{"formula": "Ge3V5", "sg": "I4/mcm", "xc": "BEEF-vdW, with its ensemble's spread", "formation enthalpy [eV atom⁻¹]": -0.34, "observed": "formation enthalpy -331.8 kJ/mol (tetragonal, 298 K)"}
{"formula": "CsBiGeS4", "sg": "P21/c", "xc": "optB86b-vdW", "formation enthalpy [eV atom⁻¹]": -0.73}
{"formula": "ClNa3O4W", "sg": "P4/nmm", "xc": "optB86b-vdW", "formation enthalpy [eV atom⁻¹]": -2.22}
{"formula": "Mo2N", "sg": "I41/amd", "xc": "HSE06+D3", "formation enthalpy [eV atom⁻¹]": -0.31, "observed": "formation enthalpy -81.9 kJ/mol (at 298 K, by combustion calorimetry)"}
{"formula": "ClH4N", "sg": "P-43m", "xc": "r²SCANh", "formation enthalpy [eV atom⁻¹]": -0.67, "observed": "ClH4N (solid, Pm-3m): formation enthalpy -314.4 kJ/mol (298 K)"}
{"formula": "C15 HfCo2", "sg": "Fd-3m", "xc": "OFR2", "formation enthalpy [eV atom⁻¹]": -0.37, "observed": "formation enthalpy -118.2 kJ/mol, or -0.4084 eV/atom (298 K, direct synthesis calorimetry)"}
{"formula": "β-GeS2", "sg": "P21/c", "xc": "r²SCANh", "formation enthalpy [eV atom⁻¹]": -0.42, "observed": "formation enthalpy -125 kJ/mol (at 298 K, by fluorine bomb calorimetry)"}
{"formula": "D022 Al3V", "xc": "r²SCAN", "formation enthalpy [eV atom⁻¹]": -0.34, "observed": "formation enthalpy -111 kJ/mol (at 298 K, by calorimetry)"}
{"formula": "full-Heusler Co2GaTi", "xc": "revPBE", "formation enthalpy [eV atom⁻¹]": -0.49, "observed": "formation enthalpy -217 kJ/mol (give or take 0.027, at 298 K, by direct synthesis calorimetry)"}
{"formula": "ZrO2", "sg": "P42/nmc", "xc": "revPBE+D3", "formation enthalpy [eV atom⁻¹]": -3.36, "observed": "ZrO2 (baddeleyite, P21/c): formation enthalpy -258.2 kcal/mol"}
{"formula": "cervantite (O2Sb)", "xc": "r²SCAN, corrected for spin-orbit coupling", "formation enthalpy [eV atom⁻¹]": -1.48, "observed": "formation enthalpy -214 kcal/mol for Sb2O4 (orthorhombic, 298 K)"}
{"formula": "tetragonal CsO2", "xc": "SCAN", "formation enthalpy [eV atom⁻¹]": -0.97, "observed": "formation enthalpy -289.5 kJ/mol (single crystal, 298 K)"}
{"formula": "Th3P4-type La3Te4", "xc": "r²SCAN+rVV10", "formation enthalpy [eV atom⁻¹]": -1.87}
{"formula": "stibnite (S3Sb2)", "xc": "r²SCAN+D4", "formation enthalpy [eV atom⁻¹]": -0.32, "observed": "formation enthalpy -36 kcal/mol (298 K)"}
{"formula": "Bi2Ge3O9", "sg": "P6_3/m", "xc": "MS2", "formation enthalpy [eV atom⁻¹]": -1.57}
{"formula": "double perovskite La2MgO6Ti", "xc": "BEEF-vdW", "formation enthalpy [eV atom⁻¹]": -3.30}
{"formula": "pyrophanite (MnTiO3)", "sg": "R-3", "case": "on the r2SCAN+U structure", "xc": "RPA", "remark": "from α-Mn, hcp Ti and O₂ molecules", "formation enthalpy [eV atom⁻¹]": -2.78, "observed": "formation enthalpy -1358.6 kJ/mol (pyrophanite, 298.15 K)"}
{"formula": "hexagonal AlO3Y", "sg": "P6_3/mmc", "xc": "r²SCAN", "formation enthalpy [eV atom⁻¹]": -3.53, "observed": "AlO3Y (perovskite, Pnma): formation enthalpy -1813.4 kJ/mol (298 K)"}
{"formula": "ClMoNa3O4", "sg": "P4/nmm", "xc": "r²SCAN", "formation enthalpy [eV atom⁻¹]": -2.19}
{"formula": "BiGeRbS4", "sg": "P2_1/c", "xc": "vdW-DF2", "formation enthalpy [eV atom⁻¹]": -0.71}
{"formula": "inverse Heusler CoFe2Si", "sg": "F-43m", "xc": "revPBE+D3", "formation enthalpy [eV atom⁻¹]": -0.48}
{"formula": "chromite (Cr2FeO4)", "xc": "r²SCAN0", "formation enthalpy [eV atom⁻¹]": -2.45, "observed": "formation enthalpy -1446 kJ/mol (298 K)"}
{"formula": "LuIr2", "sg": "Fd-3m", "xc": "GGA-PBE", "formation enthalpy [eV atom⁻¹]": -0.79}
{"formula": "cubic Mg2Si", "xc": "rev-vdW-DF2", "formation enthalpy [eV atom⁻¹]": -0.17, "observed": "formation enthalpy -67 kJ/mol"}